Simulation summary

Crystal	Symmetry	Case	Method	Remark	Result	measured
HgBaSe2	Amm2	-	r2SCAN+rVV10	-	cell volume per atom 31.1 Å3/atom	HgBaSe2 (Pmc21): volume = 30.76 Å³/atom (153 K, diffraction)
TiUO5	P21	-	r2SCAN+rVV10	-	crystal density 6.54 g/cm3; cohesive energy 6.79 eV/atom	-
CdI2-type vanadium(II) iodide	-	-	r2SCAN+U+rVV10	-	crystal density 5.18 g/cm3	density = 5.25 g/cm³ (X-ray density)
CaPd2Ge2	I4/mmm	-	r²SCAN	-	calculated energy band gap 0.00 eV	band gap = 0 eV (a metal, no gap)
NiAuSn2	P-3m1	-	r²SCAN	-	modulus of elasticity in shear 40.3 GPa; E 108 GPa	-
Cu3Cs2Si3P6	R32	-	r²SCAN	-	magnetic moment 0.00 Bohr magnetons per atom	-
Ag5Tl3Te4	R3m	-	PBE	-	crystal density 7.97 g/cm3; formation energy ΔEcp relative to the most competing phases 49 meV/atom; cohesive energy 2.49 eV/atom; D(EF) 0.07 per eV per atom	-
MnHAsO3	P21	double counting: following, kelvin: 600	PBEsol+DMFT at 600 K	-	magnetic-ion PDOS normalized to the total DOS at the poorer DMFT gap edge (0 when the gap is absent or determined by a wide band) 6 %; DMFT lasting moment m averaged over the Mn sites 4.8 μB	-
PtPo2I6	P-1	-	r2SCAN+rVV10	-	magnetic moment 0.00 Bohr magnetons per atom	-
caesium nickel chloride (CsNiCl3)	P63/mmc	-	r2SCAN+U+rVV10	-	magnetic moment 0.00 Bohr magnetons per atom	-
Al2NaKS4	P21	-	r2SCAN+rVV10	-	formation energy -1.44 eV/atom	-
Bi2Al5Se8Br5	P3m1	-	r2SCAN+rVV10	-	cell volume per atom 28.1 Å3/atom	-
Gd2Re2Al	Immm	-	r²SCAN	-	crystal density 11.03 g/cm3; formation energy ΔEcp relative to the most competing phases 175 meV/atom; cohesive energy 5.43 eV/atom; D(EF) 0.52 per eV per atom	-
ZrNiS2	C2/m	-	r²SCAN	-	modulus of elasticity in shear 54 GPa; E 136 GPa	-
Nb2MnO7	C2/c	-	r2SCAN+U	the magnetic order is undecided	magnetic moment 0.30 Bohr magnetons per atom	-
HfMgN2	R-3m	-	r2SCAN+rVV10	-	magnetic moment 0.00 Bohr magnetons per atom	-
Li3As	Fm-3m	-	r2SCAN with spin-orbit coupling	-	r2SCAN spin splitting at the valence band maximum 0.000 meV; valence-band-edge Rashba constant calculated with r²SCAN 0.00 eV Å; CB-edge spin splitting Δc from r2SCAN 0.000 meV; r²SCAN conduction-band-edge Rashba constant 0.00 eV Å; valence-band-edge valley splitting calculated with r²SCAN 0.000 meV	-
WCr2AlO8	Imm2	element: Cr	PBEsol+U+V (U and V by linear response)	-	largest magnetic moment on any atom calculated with PBEsol+U+V 2.41 μB	-
W2Ca2SrBa3O12	P1	-	r²SCAN	-	magnetic moment 0.00 Bohr magnetons per atom	-
basic copper phosphate (Cu2(PO4)(OH))	Pnnm	-	r²SCAN	-	formation energy -1.47 eV/atom	formation enthalpy = -1384 kJ/mol (powder, 298.15 K, acid-solution calorimetry in 5 N HCl)
calcium monouranate (CaUO4)	R-3m	-	r2SCAN+U	-	cell volume per atom 12.7 Å3/atom	-
U10Si9	C2/m	-	r²SCAN	-	formation energy -0.34 eV/atom	-
alpha-titanium nitride iodide	Pmmn	-	HSE06	-	calculated energy band gap 0.43 eV	-
GaIrMn	I-4m2	-	r²SCAN	-	magnetic moment 0.00 Bohr magnetons per atom	-
stibioclaudetite (SbAsO3)	-	-	r2SCAN+rVV10	-	calculated energy band gap 3.78 eV	-
CuZnGaSe3	Cm	-	r2SCANh	-	calculated energy band gap 1.10 eV	-
Pd3Pb2S2	Imma	temperature: 800	PET-MAD, by classical dynamics at 300 K	-	linear thermal expansion coefficient at 300 K from molecular dynamics with a universal interatomic potential 16.9 ppm/K	-
Co2Na2S2Cl	I4/mmm	-	r2SCAN+rVV10	-	crystal density 3.49 g/cm3; cohesive energy 3.83 eV/atom; D(EF) 0.233 per eV per atom	-
TaXeF7	P21	-	r2SCAN+D4	-	magnetic moment 0.00 Bohr magnetons per atom	-
perovskite-type Rh3ScB	-	-	r²SCAN	-	magnetic moment 0.00 Bohr magnetons per atom	-
La3CaC	R-3m	-	r2SCAN+rVV10	-	formation energy -0.10 eV/atom	-
barium thorium oxide (BaThO3)	R-3c	-	r²SCAN	-	ε∞ (r2SCAN) 4.00	-